Calculated properties

With PBEsol+SOC, we obtain for Na2AlNiO4 in P2/m (at 2 GPa) (remark: not the ground state) a largest single-site spin moment (m_max) of 0.760 μB and a largest orbital moment magnitude on any atom of 0.042 μB.

With PBEsol+DMFT, we obtain for Fe2B in I4/mcm (+2.4% biaxial strain in the (001) plane, other dimensions held) a calculated bandgap of 0.00 eV. In experiments on unstrained Fe2B (I4/mcm), the band gap is 0 eV (a metal, no gap).

With BLYP, we obtain for Ru2Ir9Co in P4/mmm (at 4.5 GPa) a density of states within about 0.4 eV of the Fermi energy of 1.024 states/eV per atom, a spin polarization near E_F of -0.86 % and a largest single-site spin moment (m_max) of 0.538 μB.

With DFT (LDA), we obtain for PbCdSe2 in Pmmn (remark: without LO-TO splitting) a highest-frequency Γ mode without LO–TO splitting of 210 cm^-1.

With CHGNet 0.3.0 (machine-learned potential), we obtain for A15 V3Si in Pm-3n (+0.5% uniaxial strain along [110]) an E(ε) − E(0) of 0.079 meV/atom and a uniaxial stress (tension positive) of 0.676 GPa.

With DFT (r2SCAN), we obtain for PbMgSn3Se2Te3 in Amm2 (-0.5% biaxial strain in the (001) plane) a calculated min. direct gap of 0.294 eV.

Calculations on InAl3As3P in Amm2 (+4.5% shear strain between [100] and [001]) with PBE0 yield a calculated min. direct gap of 2.457 eV and a median of the energy distribution of optical transitions of 5.787 eV.

Calculations on C22H14N2O2S in C2/c (+1.6% biaxial strain in the (100) plane) with r2SCAN+D4 yield an average volume per atom of 10.6 A^3/atom. As measured, unstrained C22H14N2O2S (C2/c) has a volume of 10.67 Å³/atom (293 K, diffraction).

With DFT (PBEsol), we obtain for PdAl2 in Fm-3m a C44 of 40.43 GPa, a ν (Hill average) of 0.361, a longitudinal acoustic velocity (polycrystalline average) of 5.684 km/s, a speed of sound (shear waves, polycrystal) of 2.652 km/s and a θ_D from the mean sound velocity of 345.2 K.

With hybrid DFT (HSE06), we obtain for ScPtAuCu in Pmmm (+1.5% biaxial strain in the (001) plane) a calculated bandgap of 0.00 eV.

Calculations on VFe4AlSi2 in R3m (-0.8% uniaxial strain along [0001]) with DFT (PBEsol) yield a density of states within about 0.4 eV of the Fermi energy of 0.497 states/eV per atom, an E(ε) − E(0) of 0.814 meV/atom and a uniaxial stress (tension positive) of -3.023 GPa.

With DFT (LDA), we obtain for In6AlSb7 in R3 an average volume per atom of 33.2 A^3/atom.

With GFN1-xTB (tight binding), we obtain for 2H-WS2 (remark: doubtful: it relaxed to a cell whose proportions differ from the given one's by over 8%) a bulk elastic modulus of 63 GPa. Experiment gives WS2 (P63/mmc) a bulk modulus of 61 GPa.

Calculations on NbW in Cmmm with BLYP (remark: doubtful: it includes the strain energy of another functional's geometry) yield an E − E(Fd-3m ordering) of 13.56 meV/atom.

Calculations on Sc2YAlN4 in P4mm with DFT (r2SCAN) yield an effective mass of electrons of 0.27 m_e.

With DFT (PBEsol), we obtain for Li3SbSSe3 in R3m a wavenumber of the lowest-lying optical phonon at the Brillouin zone centre (negative if imaginary) of 54.58 cm^-1, a direction-averaged optical dielectric constant of 3.503 and a mean long-wavelength refractive index of 1.872.

Calculations on 3R-MoS2 in R3m (+4.5% shear strain between [1-100] and [0001]) with HSE06+D3 (remark: doubtful) yield an effective mass of electrons of 0.60 m_e. Experimentally, MoS2 (P63/mmc) has an electron mass of 0.85 m_e (approximate, electron-doped surface layer, density of order 1e13 cm-2, ARPES).

With mBEEF, we obtain for Cd3HgZnS5 in R3m a harmonic mean of the directional hole effective masses of 0.399 m_e.

With OFR2, we obtain for MnCo2Si in Fm-3m (on the lattice of MnRh2Si) a density of states within about 0.2 eV of the Fermi energy of 0.409 states/eV per atom, an avg. Fermi velocity v_F of 4.238 10⁵ m/s, a spin polarization near E_F of 81.96 % and a largest single-site spin moment (m_max) of 3.261 μB. In the lab, unstrained MnCo2Si (L21, Fm-3m) shows an ordered moment of 3.6 μB (for Mn).

With DFT (LDA), we obtain for C8H6N2O2Se4 in P-1 (+0.8% biaxial strain in the (100) plane) a calculated bandgap of 0.63 eV.

With TM, we obtain for In2S2Te in Immm (on the lattice of Sc2S2Te) a density of states within about 0.2 eV of the Fermi energy of 0.172 states/eV per atom.

Calculations on Eu2STe in P4/mmm (+3% uniaxial strain along [100], other dimensions held) with DFT (PBEsol) yield an avg. Fermi velocity v_F of 0.521 10⁵ m/s, a spin polarization near E_F of 95.49 %, a largest single-site spin moment (m_max) of 6.593 μB, an E(ε) − E(0) of 6.025 meV/atom and a uniaxial stress (tension positive) of 2.488 GPa.

With PET-OMat-S (machine-learned potential), we obtain for HgZnSe2 in P-4m2 (Pm order with 67% unlike pairs) an E − E(R3m ordering) of -13.75 meV/atom.

With BEEF-vdW, we obtain for TaVPd10 in C2/m a net magnetization of 0.13 μ_B/atom.

With DFT (PBEsol), we obtain for Ni3Au4 in I4/mmm a density of states within about 0.2 eV of the Fermi energy of 0.960 states/eV per atom, a spin polarization near E_F of -40.52 % and a largest single-site spin moment (m_max) of 0.486 μB.

Calculations on RbAg3Cl6 in Cmmm with DFT (r2SCAN) yield a density of states within about 0.2 eV of the Fermi energy of 0.380 states/eV per atom.

With hybrid DFT (HSE06), we obtain for SiGeO4 in I-4 (+1.8% shear strain between [100] and [001]) a calculated bandgap of 6.82 eV.

Calculations on Ir7In in Fm-3m with PBEsol+SOC (remark: doubtful) yield a density of states within about 0.2 eV of the Fermi energy of 0.908 states/eV per atom.

With DFT (PBEsol), we obtain for Na2PbSiSe4 in I-42m a formation energy per atom of -0.64 eV per atom.

With vdW-DF3-opt1, we obtain for V2GaC in R-3m a density of states within about 0.2 eV of the Fermi energy of 0.605 states/eV per atom and an avg. Fermi velocity v_F of 3.221 10⁵ m/s.

With DFT (PBEsol), we obtain for Ti2W7 in P-3m1 a density of states within about 0.2 eV of the Fermi energy of 0.727 states/eV per atom.

With DFT (r2SCAN), we obtain for FeO2I in C2/m a net magnetization of 0.00 μ_B/atom.